Crystal	Symmetry	Case	Method	Result	experiment
Ge₃Si₂Sn	P3m1	-	DFT (PBEsol)	lattice constant a 4.048 Å; lattice constant c 9.958 Å	-
NiPd	R3̄m	-	DFT (PBEsol)	lattice constant a 2.655 Å; lattice constant c 12.52 Å; density 10.76 g/cm³; mean distance to the nearest neighbour 2.589 Å; shortest distance between two atoms 2.589 Å	-
Ga₂SSe	P3m1	-	PBE+D3(BJ)	lattice constant a 3.694 Å; lattice constant c 15.62 Å	-
GeSiSn₂	P4̄m2	antimony substitutional on germanium (Sb_Ge), 12.5% Sb	r2SCAN meta-GGA	lattice constant a 4.317 Å; lattice constant c 6.130 Å; mean distance from the doped site to its 4 nearest neighbours 2.852 Å; change in volume per atom 2.266 %	-
Pb₄Se₅Sn	I4/mmm	-	DFT (PBEsol)	lattice constant a 4.293 Å; lattice constant c 30.36 Å; density 7.968 g/cm³; mean distance to the nearest neighbour 3.015 Å; shortest distance between two atoms 2.973 Å	-
Al₄SSe₃	P3m1	-	PBE+D3(BJ)	lattice constant a 3.685 Å; lattice constant c 16.18 Å	-
hcp scandium	P6₃/mmc	-	DFT (PBE)	lattice constant a 3.317 Å; lattice constant c 5.155 Å; density 3.040 g/cm³; mean distance to the nearest neighbour 3.211 Å; shortest distance between two atoms 3.211 Å	a = 3.309, c = 5.273 Å (α, hcp), density 2.989 g/cm³ (hexagonal)
Cs₂PdBr₄ (cesium tetrabromopalladate)	P4/mmm	selenium substitutional on bromine (Se_Br), 1 in 16	DFT (PBEsol)	lattice constant a 7.631 Å; lattice constant c 4.891 Å; mean distance from the doped site to its nearest neighbour 2.322 Å; change in volume per atom -0.204 %	-
Lu₈Te	P6̄2m	-	r2SCAN meta-GGA	lattice constant a 8.949 Å; lattice constant c 3.692 Å	a = 9, c = 3.687 Å (diffraction)
brezinaite (Cr₃S₄)	-	-	DFT (PBE)	lattice constant a 12.65 Å; lattice constant b 3.465 Å; lattice constant c 6.074 Å; density 3.981 g/cm³; mean distance to the nearest neighbour 2.400 Å; β of the conventional cell 117.0 °	b = 3.428 Å (powder, X-ray diffraction, on the paper's own axes), density 4.16 g/cm³
HfN₄Si₂	R3m	-	DFT (PBEsol)	lattice constant a 5.740 Å; lattice constant c 14.95 Å; density 6.787 g/cm³; mean distance to the nearest neighbour 1.865 Å; mean distance from Hf to its 4 nearest neighbours 2.071 Å	-
Ge₄SiSn₃	P3m1	antimony substitutional on germanium (Sb_Ge) (site 4 of 4), 6.25% Sb	DFT (PBE)	lattice constant a 4.328 Å; lattice constant c 14.04 Å; mean distance from the doped site to its 4 nearest neighbours 2.796 Å; change in volume per atom 1.904 %	-
NbWSSe3	P3m1	-	r2SCAN+D3(BJ)	lattice constant a 3.347 Å; lattice constant c 12.73 Å	-
IrO2	P42/mnm	under +0.75% of biaxial strain in the (001) plane	DFT (PBEsol)	lattice constant a 4.518 Å; lattice constant c 3.149 Å	unstrained IrO2 (P42/mnm): a = 4.498 Å (powder, X-ray diffraction)
Ga2AlN3	Cm	S substituting for N (site 5 of 6), 16.7% S	DFT (PBE)	lattice constant a 12.38 Å; lattice constant b 3.264 Å; lattice constant c 7.962 Å; mean distance from the doped site to its 4 nearest neighbours 2.320 Å; change in volume per atom 13.39 %	-
Ba₂O₆RuTi	P4/mmm	-	DFT (PBEsol)	lattice constant a 3.955 Å; lattice constant c 7.975 Å	-